Computed values

C$_{34}$H$_{26}$ [P$\bar{1}$], at 1.5 GPa by DD-RSH-CAM → calculated E$_{gap}$ 2.89 eV
Al$_{6}$Co$_{5}$ [Immm], +1.6% [100] uniaxial strain by PET-OMat-S (machine-learned potential) → atomic volume 12.6 A^3/atom
AuNi$_{6}$Ag [P4/mmm] by DFT (LDA) → mean density of states in a window of roughly ±0.2 eV centred on E$_{F}$ 1.642 states/eV per atom, spin polarization near E$_{F}$ -72.07 %, maximum spin magnetic moment on a single atom 0.513 μB
tantalum monosulfide [P6$_{3}$/mmc] by DFT-HSE06 → mean density of states in a window of roughly ±0.2 eV centred on E$_{F}$ 0.457 states/eV per atom, average Fermi velocity 8.150 10⁵ m/s
Ti$_{2}$Ca$_{2}$As$_{2}$OCl$_{2}$ [I4/mmm], ε$_{biax}$ = +1.5% in the (001) plane, all other strains zero by DFT-HSE06 → maximum spin magnetic moment on a single atom 0.890 μB
IrAsTe [Pca2$_{1}$], -1.5% [010] uniaxial strain by PET-MAD-S 1.6 (machine-learned potential) → ΔE vs. the undeformed cell 3.210 meV atom⁻¹, uniaxial stress (+ tensile, − compressive) -3.497 GPa
Al$_{2}$Cu$_{2}$AgPt$_{3}$ [Pmmm] by MACE-MPA-0 (machine-learned potential) → atomic volume 14.4 A^3/atom
TaHfAlO$_{6}$ [P4$_{2}$nm] by DFT-r2SCAN → m$_{e}$* 1.09 m_0
Sb$_{2}$AsTe [P2/m], P2/m chemical order, 67% hetero-pairs by DFT-PBEsol → mass density 6.786 g/cm³, average nearest-neighbour interatomic distance 3.011 Å
PNO$_{2}$F$_{6}$ [C2/m] by BLYP+D3(BJ) → calculated E$_{gap}$ 2.93 eV
Mg2TaS3 [P-3m1] by DFT-r2SCAN → compression modulus 109 GPa
Cs2MnF5 [P4/mmm] by B1WC (remark: not the ground state) → maximum spin magnetic moment on a single atom 3.727 μB
PtCuF$_{6}$ [P$\bar{3}$1c] by SevenNet-0 (machine-learned potential) → atomic volume 12.8 A^3/atom; vs experiment: PtCuF6 (P-1): volume 12.28 Å³/atom (diffraction)
Sn3Si3C4Ge2 [P3m1], at 1 GPa by r2SCAN+rVV10 → atomic volume 16.5 A^3/atom
Au$_{2}$ScYGe$_{2}$ [P3m1] by r2SCAN+rVV10 (remark: doubtful: the average over energy may be far from the value at the Fermi level itself, and can even change the other way) → mean density of states in a window of roughly ±0.2 eV centred on E$_{F}$ 0.334 states/eV per atom
CaGaF5 [Immm] by MACE-MPA-0 (machine-learned potential) → shear modulus (VRH average) 33.28 GPa, modulus of elasticity (Hill average) 86.60 GPa, Hill-averaged Poisson ratio 0.301, speed of sound (longitudinal, polycrystalline) 6.006 km/s, speed of sound (shear waves, polycrystal) 3.205 km/s, Debye temperature derived from elastic moduli 432.3 K
ZnInLaTeSe$_{2}$ [Pm] by r2SCAN+rVV10 → enthalpy of formation -1.13 eV/atom
Pt$_{3}$Co [Pm$\bar{3}$m] by LDA (VWN) → magnetic moment 0.68 μ_B/atom; vs experiment: saturation moment per atom 0.7 μB
Ga$_{2}$AlZr$_{6}$N$_{3}$ [C2/m] by PET-MAD-S 1.6 (machine-learned potential) → enthalpy of formation -1.24 eV/atom
BaRb$_{2}$SiSe$_{4}$ [I$\bar{4}$2m] by rSCAN (remark: doubtful: it includes the strain energy of another functional's geometry) → enthalpy of formation -1.30 eV/atom
C2Cl16Si6 [P-1] by r2SCAN+D3(BJ) → atomic volume 24.4 A^3/atom
HfNa$_{2}$Cs$_{2}$Te$_{4}$ [C222] by MS2 (remark: doubtful: it includes the strain energy of another functional's geometry) → enthalpy of formation -1.02 eV/atom
Ti$_{5}$Pt$_{6}$W [Cmmm], keeping the WRu$_{6}$Ti$_{5}$ lattice by DFT-r2SCAN → mean density of states in a window of roughly ±0.4 eV centred on E$_{F}$ 0.854 states/eV per atom
Mn3FeCo2Ni6 [Pmm2] by HISS → calculated E$_{gap}$ 0.00 eV
HfBa$_{2}$OS$_{3}$ [Immm], -1% (001) biaxial strain by DFT-HSE06 → calculated direct band gap 2.563 eV, ΔE vs. the undeformed cell 3.320 meV atom⁻¹, average in-plane normal stress (+ tensile, − compressive) -2.108 GPa
NiPt$_{3}$ [P6$_{3}$/mmc], at 8 GPa by PBEsol+SOC → magnetic moment 0.19 μ_B/atom
InBN$_{2}$ [R3m] by PET-OMAD-S (machine-learned potential) (remark: without LO-TO splitting) → top zone-centre optical mode 1148 1/cm
CaZn2As2 [P4/nmm], on the lattice of CaCu2As2 by DFT-r2SCAN (remark: doubtful) → mean density of states in a window of roughly ±0.2 eV centred on E$_{F}$ 0.533 states/eV per atom
Co2FeSi [Fm-3m], +5.4% shear strain between [001] and [110] by DFT-PBEsol → average Fermi velocity 2.102 10⁵ m/s, spin polarization near E$_{F}$ -69.39 %, maximum spin magnetic moment on a single atom 2.664 μB, ΔE vs. the undeformed cell 14.31 meV atom⁻¹, shearing stress 7.814 GPa; vs experiment: unstrained Co2FeSi (L2_1 full Heusler, Fm-3m): ordered moment 2.6 μB (for Fe, 300 K, XMCD at L2)
Pt$_{9}$FeMn$_{2}$ [P$\bar{3}$m1] by DFT-HSE06 → mean density of states in a window of roughly ±0.4 eV centred on E$_{F}$ 0.420 states/eV per atom, spin polarization near E$_{F}$ 11.24 %, maximum spin magnetic moment on a single atom 4.334 μB
Na2MnF6 [P-31m] by PET-OMat-S (machine-learned potential) → compression modulus 44 GPa
PbZnCu$_{4}$ [P$\bar{1}$] by SOGGA11 → mean density of states in a window of roughly ±0.2 eV centred on E$_{F}$ 0.291 states/eV per atom